Computed values

tetragonal Li2HgSiSe4 in #121, neutral missing selenium atom, cell size N_atoms = 32 by HSE06 => calculated widest gap near the Fermi level 1.786 eV, calculated gap between filled and empty levels 1.786 eV
orthorhombic indium sulfide InS in #58 by r2SCANh+SOC => calculated widest gap near the Fermi level 2.252 eV, calculated gap between filled and empty levels 2.252 eV; vs experiment: band gap 1.9 eV (single crystal, 300 K, optical measurements)
tetragonal CsMg4SbBi2 in #123 by HSE06 => calculated widest gap near the Fermi level 1.322 eV, calculated gap between filled and empty levels 1.322 eV
Ruddlesden-Popper Ba2SnO4, phosphorus at the oxygen position (next to 2 Sn), sublattice concentration 1/20 by PBEsol => calculated widest gap near the Fermi level 1.399 eV, calculated gap between filled and empty levels 0.168 eV
Mg3Zn5S8 in P3m1 by r2SCAN => calculated widest gap near the Fermi level 2.878 eV, calculated gap between filled and empty levels 2.878 eV
KTaO3 in C2/c by PBEsol => calculated widest gap near the Fermi level 3.407 eV, calculated gap between filled and empty levels 3.407 eV; vs experiment: KTaO3 (perovskite, Pm-3m): band gap 3.5 eV (approximate)
orthorhombic Ge2N2O in #36 by B3LYP => calculated widest gap near the Fermi level 4.716 eV, calculated gap between filled and empty levels 4.716 eV
HgZn3Te4 in Pmn21 by HSE06 => calculated widest gap near the Fermi level 1.573 eV, calculated gap between filled and empty levels 1.573 eV
rhombohedral SbAt3 in #148, germanium at the antimony position, Ge doping level: 25% by HSE06+D3(BJ) => calculated widest gap near the Fermi level 1.723 eV, calculated gap between filled and empty levels 0.000 eV
cubic beryllium telluride BeTe in #216 by HSE06 => calculated widest gap near the Fermi level 2.744 eV, calculated gap between filled and empty levels 2.744 eV; vs experiment: band gap 2.8 eV (zinc blende, 300 K, indirect, optical reflection)
spinel Ge3N4, chlorine at the nitrogen position, Cl doping level: 12.5% by HSE06 => calculated widest gap near the Fermi level 0.404 eV, calculated gap between filled and empty levels 0.404 eV
cubic Cs2PoBr6 in #225, neutral missing polonium atom, cell size N_atoms = 36 by r2SCAN+rVV10 => calculated widest gap near the Fermi level 2.101 eV, calculated gap between filled and empty levels 0.000 eV
monoclinic Zn8S3Se4Te in #6, neutral missing zinc atom (site 8 of 8), cell size N_atoms = 32 by r2SCAN+D4 => calculated widest gap near the Fermi level 1.814 eV, calculated gap between filled and empty levels 0.000 eV
MgPb2S2Se in P3m1 by HISS+SOC => calculated widest gap near the Fermi level 0.783 eV, calculated gap between filled and empty levels 0.783 eV
BaSi2-type SrGe2, neutral missing germanium atom (site 1 of 3), cell size N_atoms = 24 by HSE06 => calculated widest gap near the Fermi level 0.303 eV, calculated gap between filled and empty levels 0.303 eV
CdGeO3 perovskite, bismuth at the germanium position, sublattice concentration 1/8 by HSE06 => calculated widest gap near the Fermi level 1.231 eV, calculated gap between filled and empty levels 0.337 eV, net spin moment of the cell 1 μB, largest spin moment on one atom 0.170 μB
monoclinic lanthanum cobalt nitride LaCoN3 in #12, iron at the cobalt position, Fe doping level: 8.33% by r2SCAN (remark: doubtful: the cells may be in different spin or electronic states, so their differences needn't come from the stated change) => calculated widest gap near the Fermi level 0.702 eV, calculated gap between filled and empty levels 0.702 eV
NiRhF6 in R-3, O substituting for F, 16.7% O by r2SCAN+rVV10 => calculated widest gap near the Fermi level 0.955 eV, calculated gap between filled and empty levels 0.955 eV
tetragonal magnesium copper gallium selenide Mg2CuGaSe4 in #121 by HSE06 => calculated widest gap near the Fermi level 2.227 eV, calculated gap between filled and empty levels 2.227 eV
AgCu2PS4 in Pmn21 by B1WC => calculated widest gap near the Fermi level 2.317 eV, calculated gap between filled and empty levels 2.317 eV
tetragonal Ga2S2Te in #109, antimony at the tellurium position, sublattice concentration 1/8 by HSE06 => calculated widest gap near the Fermi level 1.716 eV, calculated gap between filled and empty levels 1.716 eV, net spin moment of the cell 1 μB, largest spin moment on one atom 0.382 μB
cubic double perovskite Sr2AlNbO6, lead at the aluminum position, sublattice concentration 1/4 by MS-B86bl => calculated widest gap near the Fermi level 1.812 eV, calculated gap between filled and empty levels 0.000 eV
monoclinic GdNbO4, rhenium at the niobium position, sublattice concentration 1/4 by r2SCAN => calculated widest gap near the Fermi level 1.984 eV, calculated gap between filled and empty levels 1.136 eV; vs experiment: GdNbO4 (C2/c): optical gap 4.93 eV (from a fit that allows for excitons, at an unstated temperature, by diffuse reflectance, on a powder)
orthorhombic strontium lanthanum oxide SrLa2O4 in #63, sulfur at the oxygen position (next to 2 La and 2 Sr), sublattice concentration 1/16 by DD-r2SCANH => calculated widest gap near the Fermi level 4.575 eV, calculated gap between filled and empty levels 4.575 eV